First-principles data

Au3O (P-31m) by HSEsol -> volume per atom 15.2 A^3/atom
SrHN (I4mm, tetragonal) by WC -> volume per atom 14.0 A^3/atom
zinc germanium nitride (I-42d, tetragonal), -1% biaxial strain in the (001) plane by N12 -> volume per atom 11.1 A^3/atom [lab value: unstrained ZnGeN2 (Pna21): volume = 11.40 Å³/atom (diffraction)]
CdNaKSe2 (I-4m2, tetragonal) by SCAN+rVV10 -> volume per atom 27.4 A^3/atom
BeZnSn2Sb3P (P1) by DFT-PBEsol -> volume per atom 26.9 A^3/atom
Sc2B (P-3m1) by DFT (LDA) -> volume per atom 19.7 A^3/atom
ZnCu2SiSSe3 (Cm, monoclinic), +0.8% biaxial strain in the (001) plane by PET-OMat-S+D3(BJ) (machine-learned potential) -> volume per atom 20.1 A^3/atom
Pt3Pd3La4Ca2 (I4/mmm, tetragonal) by DFT-r2SCAN -> volume per atom 23.5 A^3/atom